PET-OMAD-S+D3(BJ) (machine-learned potential) predicts that Li2SrTa2O7 [I4/mmm] (-1.5% uniaxial strain along [001]) has an energy relative to the unstrained structure of 0.561 meV atom⁻¹ and a longitudinal stress in uniaxial tension (+) or compression (−) of -1.080 GPa.
HSE06@PBE gives ordered Ge0.5Si0.5O2 [C222_1] (-1% uniaxial strain along [001]) a calculated E_gap of 6.1 eV.
PET-OMAD-S (machine-learned potential) predicts that delta-AuSn [P63/mmc] (-2% uniaxial strain along [1-100]) has an energy relative to the unstrained structure of 1.855 meV atom⁻¹ and a longitudinal stress in uniaxial tension (+) or compression (−) of -1.248 GPa.
PET-OMat-S (machine-learned potential) predicts that TiMo3N4 [P-6m2] (+0.75% biaxial strain in the (0001) plane) has a volume per atom of 10 Å³/atom.
DFT-PBEsol predicts that monoclinic KO3Cl [P2_1/m] has a lowest q = 0 optical phonon frequency ν_opt (minus sign if imaginary) of 52.61 cm-1, an ε∞ (isotropic average) of 2.314 and a direction-averaged n(0) of 1.521. In the lab, it shows a refractive index of 1.409 (monoclinic, at 589 nm, lower of two listed indices).
DFT-PBEsol predicts that ordered Si2.5Ge0.5C2 [Imm2] has a volume per atom of 12 Å³/atom.
SCAN gives CsLaNb2O7 [P4/mmm] (remark: doubtful: it includes the strain energy of another functional's geometry) a formation enthalpy of -3.2 eV atom⁻¹.
CHGNet 0.3.0 (machine-learned potential) predicts that MnPd2 [Pnma] (remark: doubtful: it relaxed to a cell whose proportions differ from the given one's by over 8%) has a volume per atom of 15 Å³/atom.
DFT-PBE gives alpha-cesium chloride (+0.75% biaxial strain in the (001) plane) (remark: without LO-TO splitting) an ω_max(Γ) of 71 cm-1. Experiment gives CsCl (Pm-3m) a highest zone-centre phonon of 101 cm⁻¹ (film, far-infrared transmission).
revPBE predicts that Lu2Co3Si5 [Ibam] has a calculated E_gap of 0.0 eV.
MACE-MPA-0 (machine-learned potential) gives RuNiPtAl2 [I4mm] a lowest q = 0 optical phonon frequency ν_opt (minus sign if imaginary) of 111.0 cm-1.
PBE0 predicts that ordered Rb0.5Na1.5O [P-3m1] (on the lattice of RbAg3O2) has a calculated minimum direct energy gap of 1.949 eV.
r2SCAN+rVV10 gives ordered SnSe1.25Te0.75 [Cm] (remark: doubtful: it includes the strain energy of another functional's geometry) a formation enthalpy of -0.1 eV atom⁻¹.
WC predicts that SnSeN2S [I-4m2] (+2% uniaxial strain along [110]) has a volume per atom of 16 Å³/atom.
MACE-MPA-0 (machine-learned potential) predicts that Hf2Si3C5 [R3m] has a lowest q = 0 optical phonon frequency ν_opt (minus sign if imaginary) of 17.75 cm-1.
PET-OMat-S (machine-learned potential) predicts that Mn2CoNiGe2 [P-6m2] has a volume per atom of 12 Å³/atom.
DFT-r2SCAN predicts that YTaO4 (yttrium tantalate) [I-4m2] (+0.8% biaxial strain in the (001) plane) has a unit cell dimension a of 4.026 angstrom, a unit cell dimension c of 10.99 angstrom, a crystallographic density Dx of 6.226 g/cm^3, a mean nearest-neighbour (NN) spacing of 2.019 angstrom, a minimum first-shell distance around Y of 2.160 angstrom and a maximum distance from Y to its first-shell neighbors of 2.160 angstrom. When unstrained YTaO4 (phase not stated) is measured, the density is 7.5 g/cm³ (Nb-activated phosphor).
DFT (LDA) gives MgCdZn2S4 [P3m1] a me* of 0.18 mₑ.
vdW-DF gives ordered Sc0.5Al0.5N [C2/m] (remark: doubtful: it includes the strain energy of another functional's geometry) a formation enthalpy of -1.7 eV atom⁻¹.
MACE-MPA-0 (machine-learned potential) predicts that W2Al [P4_2/mnm] has a compression modulus of 254 GPa.
DFT-PBEsol gives 4H-Si [P63/mmc] a crystallographic density Dx of 2.320 g/cm^3, a mean nearest-neighbour (NN) spacing of 2.352 angstrom, a unit cell dimension a of 3.839 angstrom, a unit cell dimension c of 12.60 angstrom and an average nearest-neighbor distance at the 4-coordinate Si site of 2.355 angstrom. Experiment gives it a = 3.84, c = 12.59 Å (4H, single crystal, X-ray diffraction). Experiment gives Si (phase not stated) a density of 2.33 g/cm³ (p+ diffused layer).
DFT (LDA) gives ordered Zr0.25Ti0.75Si [Pm] (+0.75% biaxial strain in the (001) plane) a N(E) within ~0.2 eV of EF of 0.307 states/eV per atom.
PBE+D3(BJ) gives HgAgBrI [P3m1] (remark: doubtful) a N(E) within ~0.4 eV of EF of 0.516 states/eV per atom.
DFT (LDA) gives TaNbCN [R3m] (+3% biaxial strain in the (11-20) plane, other dimensions held) a N(E) within ~0.2 eV of EF of 0.299 states/eV per atom, a mean Fermi speed of 7.525 10⁵ m/s, an energy relative to the unstrained structure of 43.25 meV atom⁻¹ and a mean in-plane stress (negative in compression) of 20.26 GPa.
SevenNet-l3i5 (machine-learned potential) predicts that MgCdZnTe3 [P3m1] (-0.5% biaxial strain in the (0001) plane) has an energy relative to the unstrained structure of 0.370 meV atom⁻¹ and a mean in-plane stress (negative in compression) of -0.353 GPa.
GW (G0W0 from PBE) gives CuPt-ordered GaP0.5As0.5 (+1.5% uniaxial strain along [11-20]) a calculated minimum direct energy gap of 1.413 eV. As measured, GaP0.5As0.5 (alloy, F-43m) has a smallest direct gap of 2.04 eV (polycrystal, 1e+17 carriers per cm³, 300 K, electroreflectance).
DFT-PBE predicts that Nb3MoSi8 [P2/m] has a volume per atom of 15 Å³/atom.
PET-OMat-S (machine-learned potential) gives zircon-type ZrSiO4 (-1.5% biaxial strain in the (001) plane) a volume per atom of 11 Å³/atom. Measurements on unstrained ZrSiO4 (I41/amd) find a volume of 10.94 Å³/atom (diffraction).
DFT-PBEsol gives Pt4Ni2Ge2Si [Amm2] (-1% biaxial strain in the (001) plane) a N(E) within ~0.2 eV of EF of 0.235 states/eV per atom, an energy relative to the unstrained structure of 2.330 meV atom⁻¹ and a mean in-plane stress (negative in compression) of -2.579 GPa.
DFT-PBEsol predicts that GePbCSn [P3m1] (-1.5% biaxial strain in the (0001) plane) (remark: doubtful) has a N(E) within ~0.2 eV of EF of 0.272 states/eV per atom and a mean Fermi speed of 4.149 10⁵ m/s.
DFT-PBEsol gives PbSe (lead selenide) [Fm-3m] (on the lattice of PbS) a polycrystalline shear modulus in the Voigt-Reuss-Hill approximation of 36.26 GPa, a polycrystalline Young's modulus (Hill) of 94.79 GPa, an elastic stiffness c11 of 213.0 GPa, an elastic stiffness c12 of 16.35 GPa, an elastic stiffness c44 of 15.76 GPa and a Hill-averaged Poisson ratio of 0.307. As measured, unstrained PbSe (Fm-3m) has a shear modulus of 25.3 GPa (300 K, ultrasonic pulse-echo), a Young's modulus of 64.8 GPa, a C11 of 123.7 GPa (300 K), a C12 of 19.3 GPa (300 K) and a Poisson's ratio of 0.29 (300 K, from measured sound speeds, ultrasonic pulse-echo). As measured, unstrained PbSe (rock salt, Fm-3m) has a C44 of 15.9 GPa (298 K).
DFT-HSE06 gives Ca6GaN5 [P63/mcm] (on the lattice of Sr6GaN5) a calculated E_gap of 1.7 eV.